Simulation summary

* SnSb2Te4 (1 0 -1) [P2/m, No. 10]: r2SCAN+rVV10 surface formation energy 0.3 J/m2
* LiMoO3 [R3c, No. 161]: r2SCAN+rVV10, from the Fermi surface average plasma frequency ωp 4.58 eV
* Li5MgZnAs3 [P3m1, No. 156], bands: r2scan, direction: fastest, kelvin: 300, field: 100, length: 50: Monte Carlo on r2SCAN's valleys peak drift velocity vp of electrons 1.13 10⁷ cm/s, field strength at which the electron drift velocity rises to 90% of its maximum 96 kV/cm, (v_peak − vd(2E_peak))/v_peak for electrons 17 %, electron drift velocity at 100 kV/cm 1.04 10⁷ cm/s, average energy per electron in an electric field of 100 kV/cm 0.114 eV, electron ⟨v⟩ over the first 50 nm travelled at F = 100 kV/cm 1.01 10⁷ cm/s
* SiC [Pbca, No. 61]: HSE computed direct band gap 3.43 eV, mass per unit volume 3.18 g/cm3, energy relative to competing phases 58 meV/atom; vs experiment: SiC (6H, P63mc): density = 3.21 g/cm³ (calculated from cell, X-ray); SiC (cubic, F-43m): smallest direct gap = 6.0 eV (300 K)
* MgBeTi2V2O8 [Cmc2_1, No. 36]: r2SCAN+U mean atomic volume 10 Å^3/atom
* ZrTiO4 [P2_1, No. 4]: r2SCAN+rVV10 pressure dependence of the mean index of refraction d⟨n⟩/dP 7.36 10⁻³ per GPa, max. stress optical coefficient (SOC) 20.03 per TPa, maximum M2 (longitudinal acoustic mode) 19.00 10⁻¹⁵ s³/kg, largest Brillouin scattering figure of merit n⁷p²/ρv 1694 10⁻⁹ m² s/kg
* Li4Ga2Al (01-12) [R-3m, No. 166]: r²SCAN surface formation energy 0.6 J/m2
* ScIr2Al [Fm-3m]: r²SCAN shear modulus G 121 GPa, E 305 GPa
* RaBa [Cmcm, No. 63]: r²SCAN mass per unit volume 4.29 g/cm3, cohesive energy of the solid 1.70 eV/atom, total density of states (TDOS) at EF 1.539 per eV per atom
* RuRhAl4 [P4/mmm, No. 123]: r2SCAN, from the Fermi surface average plasma frequency ωp 2.46 eV
* Ca2CuNi2V3O12 [C2/c, No. 15]: r2SCAN+U (remark: the magnetic order is undecided) maximum on-site magnetic moment 1.69 μB, Js 0.00 T, energy advantage of parallel spin alignment over the best alternative arrangement -1 meV per magnetic atom
* Lu3Ga5O12 garnet: r2SCAN+rVV10 shear modulus G 93 GPa, E 240 GPa
* HfTaTe [P4/nmm, No. 129]: r2SCAN, intrinsic part, bands filled at 300 K r²SCAN intrinsic SHC for a spin current polarized along its flow direction 23 ħ/e S/cm, r2SCAN SHC -24 ħ/e S/cm
* LiMg3Pd3GeSb2 [Imm2, No. 44]: r2SCAN+rVV10 smallest principal plasma frequency ħω_p 4.37 eV, intermediate principal plasma energy normalized to the largest 0.96, integrated solar absorptance A_sol of an optically flat surface 40 %, visible light transmittance of a film 10 nm thick 76 %, −ε′/ε″ (633 nm) 0.77, optical reflectivity at a wavelength of 633 nm 45 %
* GeSb4Se4 [P-3m1, No. 164]: rev-vdW-DF2 formation energy per atom -0.2 eV/atom
* Ta3B2 [P4/mbm, No. 127]: PBEsol, harmonic PBEsol frequency of the lowest zone-center optical mode (imaginary given as negative) 145 cm-1, PBEsol maximum zone-center phonon frequency without the nonanalytic term 621 cm-1, lowest cell-doubling zone-boundary phonon frequency from PBEsol (imaginary frequencies given as negative) 89 cm-1, PBEsol frequency of the most unstable phonon mode (negative, or 0 if no mode is unstable) 0 cm-1, PBEsol highest phonon frequency ω_max 621 cm-1, ⟨ωph⟩ from PBEsol 318 cm-1
* HfSi [F-43m, No. 216]: HSE mean atomic volume 28 Å^3/atom; vs experiment: HfSi (Pnma): volume = 16.97 Å³/atom (diffraction)
* Zn3Al5SiSb3Te4 [Pm, No. 6], wavelength: 248: HSE06 with independent particles α_HSE06(248 nm) 145.31 per μm, HSE06 high-frequency dielectric constant in the independent-particle approximation 8.42
* NaLuF4 [P3, No. 143]: r²SCAN shear modulus G 48 GPa, E 123 GPa
* CuW2O6 [R32, No. 155]: r²SCAN mass per unit volume 8.43 g/cm3, energy relative to competing phases 119 meV/atom, cohesive energy of the solid 6.03 eV/atom, total density of states (TDOS) at EF 0.20 per eV per atom
* BaRu4B4 [P4_2/n, No. 86]: r²SCAN formation energy per atom -0.3 eV/atom
* Mn3ScO6 [P-1, No. 2]: r²SCAN maximum on-site magnetic moment 3.37 μB, Js 0.00 T, energy advantage of parallel spin alignment over the best alternative arrangement -11 meV per magnetic atom
* SnBiPS [Pmn2_1, No. 31]: HSE computed bandgap energy 0.4 eV
* Sc3Os2IrGe2B [Amm2, No. 38]: r2SCAN, with independent particles k_film(365 nm) 2.54, Re(ñ) of the film at 365 nm 3.49